Task: estimate the PBE result for BaLi$_2$SnSe$_4$ (I$\bar{4}$2m, no. 121).
Answer: theoretical band gap 1.61 eV
In experiments on it, the band gap is 2.18 eV (powder).